Computed values

Calculations on HfCs2Cl6 [Fm-3m] with TPSS yield an atomic volume of 35.5 Å3/atom. With MACE-MPA-0 (machine-learned potential), we obtain for a 2D form of BiAgPCl (remark: without LO-TO splitting) a top zone-centre optical mode of 249 cm^-1. Calculations on Al2GaN3 [Cm] (uniaxially strained by -2.4% along [100]) with HSE06@PBE yield a calculated minimum direct band gap of 4.505 eV. In experiments on Al2GaN3 (alloy, P63mc), the band gap is 4.87 eV (film, optical transmittance and reflectance). With PBE+U, we obtain for Cr2KO4 [Pnma] a unit-cell edge length a of 9.456 Å, a lattice constant b of 3.020 Å and a length of lattice vector c of 11.15 Å. With PET-MAD-S 1.6 (machine-learned potential), we obtain for ZrMgLi2O4 [I-4m2] (uniaxially strained by +1.6% along [001]) an atomic volume of 10.1 Å3/atom. Calculations on ZnSnO2 [P4mm] with SevenNet-0+D3(BJ) (machine-learned potential) (remark: doubtful: it relaxed to a cell whose proportions differ from the given one's by over 8%) yield a frequency of the lowest Γ-point optical mode (negative values denote imaginary frequencies) of 128.9 cm^-1. Calculations on InAl2N2As [P3m1] with PET-OMat-S (machine-learned potential) (remark: without LO-TO splitting) yield a top zone-centre optical mode of 689 cm^-1. With PBEsol, we obtain for ZnBe3S3Se [R3m] an ε_s of 8.2. Calculations on NiFeB2 [Imma] with PBEsol yield a unit-cell edge length a of 2.906 Å, a lattice constant b of 2.942 Å, a length of lattice vector c of 14.51 Å, a volumetric mass density of 7.289 g/cm3 and a mean nearest-neighbour (NN) spacing of 1.934 Å. Calculations on MoTaC2 [P4/mmm] with MACE-MPA-0 (machine-learned potential) (remark: without LO-TO splitting) yield a top zone-centre optical mode of 425 cm^-1. With PBE, we obtain for PbCdS2 [P4/mmm] (P = 4 GPa) an atomic volume of 22.6 Å3/atom. Calculations on ordered Mg0.2Cd0.4Zn0.4Te [Imm2] ((001) plane strained biaxially by -1%) with PBEsol yield an atomic volume of 31.2 Å3/atom. With PBEsol, we obtain for Cu2InAlO4 [P-3m1] (+1.5% biaxial strain in the (10-10) plane) (remark: doubtful) an elastic strain energy of 5.004 meV atom⁻¹ and an average in-plane stress (tensile positive) of 5.104 GPa. Calculations on ordered Ta0.5Nb0.5P [P-6] with PET-OMat-S (machine-learned potential) yield a heat of formation of -0.38 eV atom⁻¹. Calculations on Zn2MgO3 [C2] (ordered C2 structure with 56% unlike-atom pairs) with PBE yield an atomic volume of 12.3 Å3/atom. With PBEsol, we obtain for RuPbO3 [Pm-3m] a volumetric mass density of 9.759 g/cm3, a mean nearest-neighbour (NN) spacing of 2.127 Å, a unit-cell edge length a of 3.928 Å and an average distance from the Pb site to its 12 nearest neighbors of 2.778 Å. With HSE06@PBE, we obtain for ordered Mg0.5Zn0.5WO4 [P2] a calculated minimum direct band gap of 5.023 eV. Calculations on ilmenite-type ZnGeO3 [R-3] with HSE06@PBE yield a calculated band gap of 3.86 eV. Calculations on Ni3CoSi8 [Pmmm] (uniaxially strained by +3.6% along [001]) with PBEsol yield an elastic strain energy of 9.579 meV atom⁻¹ and an applied uniaxial stress (σ > 0 for tension) of 6.695 GPa. Calculations on ordered Ba0.5Sr0.25Ca0.25TiO3 [I4/mmm] with PBEsol yield an atomic volume of 12.1 Å3/atom. With SevenNet-l3i5 (machine-learned potential), we obtain for Sn6SSe5 [P2/m] a G_H of 21.53 GPa, a Young's modulus E in the Hill approximation of 56.45 GPa, a ν_H of 0.311, an aggregate compressional wave velocity V_P of 3.686 km s⁻¹, a transverse wave speed c_T in a polycrystalline solid of 1.931 km s⁻¹ and a Debye temperature Θ_D from the average sound velocity of 213.6 K. Calculations on K2TaNbO6 [Fm-3m] with PBE yield a calculated band gap of 1.78 eV. Experiment gives KTa0.5Nb0.5O3 (alloy) a band gap of 3.6 eV. With PET-OMat-S+D3(BJ) (machine-learned potential), we obtain for Ir2Pb2O7 [Fd-3m] an atomic volume of 12.6 Å3/atom. Calculations on rutile VO2 with PBE yield an atomic volume of 10.0 Å3/atom. Experimentally, it has a volume of 9.77 Å³/atom (diffraction).